crystal	space group	case	functional	cell volume per atom [Å3/atom]	experiment
MoC	P63mc	-	DFT-LDA	11.5	-
SrPbZr2O6	P4/mmm	-	SevenNet-l3i5 (machine-learned potential)	14.9	-
PbSrRu₂O₆	Amm2, #38	-	MACE-MPA-0 (machine-learned potential)	12.7	-
ZB GaAs	-	-	MACE-MPA-0 (machine-learned potential)	23.6	volume 22.59 Å³/atom (diffraction)
body-centered cubic Ni	-	-	DFT (PBE)	11.0	Ni (Fm-3m): volume 10.94 Å³/atom (diffraction)
Zn₃SSeTe	P3m1, #156	-	r2SCAN meta-GGA	23.5	-
PtSn₄	Ccce, #68	+1.5% uniaxial strain parallel to [001]	r2SCAN meta-GGA	24.1	unstrained PtSn4 (Ccce): volume 23.39 Å³/atom (diffraction)
GaP	R3̄m, #166	+1.2% (0001) biaxial strain	r2SCAN meta-GGA	20.7	unstrained GaP (F-43m): volume 20.24 Å³/atom (diffraction)